Calculations on wurtzite lithium chloride (+4.5% shear, axes [0001] and [11-20]) with DFT-PBEsol yield a frequency of the lowest Γ-point optical mode (negative values denote imaginary frequencies) of 72.75 cm⁻¹, an average high-frequency dielectric constant of 2.541 and a mean long-wavelength refractive index of 1.594. Experiment gives unstrained LiCl (Fm-3m) a refractive index of 1.662 (at 589.3 nm, immersion method). Experiment gives unstrained LiCl (rocksalt, Fm-3m) an electronic permittivity of 2.7 (long-wavelength electronic).
With DFT-PBEsol, we obtain for LuSi2NbO8 in I-4m2 (under biaxial strain of +2.4% in the (100) plane) a unit-cell edge length c of 6.069 Å, a density of 5.625 g/cm3, an average nearest-neighbor distance ⟨dNN⟩ of 1.725 Å, a smallest first-neighbour distance of oxygen of 1.644 Å, a d_max from O to its first coordination shell of 1.661 Å and a strain along the (100) plane normal of -1.176 %.
With optB88-vdW, we obtain for CoAl2Ni in Cm a ΔEf of -0.5 eV per atom.
With DFT-PBE, we obtain for Ag2FBr in Amm2 (at 8 GPa) a theoretical bandgap of 0.0 eV.
With DFT-PBE, we obtain for TiLa2MgO6 in P2_1/c (at p = 12 GPa) a cell length a of 5.488 Å, a unit-cell parameter b of 5.485 Å, a unit-cell edge length c of 9.483 Å, a density of 6.356 g/cm3, an average nearest-neighbor distance ⟨dNN⟩ of 2.035 Å and a smallest first-neighbour distance of oxygen of 1.939 Å. Measurements on TiLa2MgO6 (P21/c) find a = 5.564 Å (powder XRD, on the paper's own axes).
Calculations on ordered Hf0.75Zr0.25Se2 in C2/m (+2% equibiaxial strain in (100), other strain components zero) with r2SCAN+rVV10 (remark: doubtful) yield a CBM effective mass of 0.56 mₑ.
With DFT-PBE, we obtain for GaAuTe2 in P4/nmm (remark: doubtful) a density of states N(E) averaged over approximately EF ± 0.2 eV of 0.376 states/eV per atom.
With DFT (LDA), we obtain for wurtzite gallium(III) phosphide (under biaxial strain of -1% in the (10-10) plane) a cell volume per atom of 20 Å³/atom. Experimentally, unstrained GaP (F-43m) has a volume of 20.24 Å³/atom (diffraction).
Calculations on AlGa4InP6 in Cm (under biaxial strain of +1.5% in the (100) plane) with HSE06@PBE yield a theoretical direct band gap of 2.080 eV.
With SCAN, we obtain for LaScO3 in P3m1 a ΔEf of -3.7 eV per atom.
With DFT-r2SCAN, we obtain for Sn2LaKO6 in P4/mmm (remark: doubtful) a hole effective mass (harmonic mean over directions) of 1.958 mₑ.
Calculations on PtCoFe2 in Pmmm with SevenNet-0 (machine-learned potential) yield a frequency of the lowest Γ-point optical mode (negative values denote imaginary frequencies) of 98.00 cm⁻¹.
With DFT-PBEsol, we obtain for Al8Pt3Ti in C222 a density of states N(E) averaged over approximately EF ± 0.4 eV of 0.479 states/eV per atom.
With DFT-PBEsol, we obtain for AlInGa2S6 in R3 (+3% uniaxial strain along [11-20]) a theoretical direct band gap of 1.143 eV.
Calculations on In2Pt8As in P4/mmm with DFT-PBE yield a ΔEf of -0.3 eV per atom.
Calculations on Si3CGe2 in P3m1 with DFT-PBE yield a density of states N(E) averaged over approximately EF ± 0.2 eV of 0.129 states/eV per atom.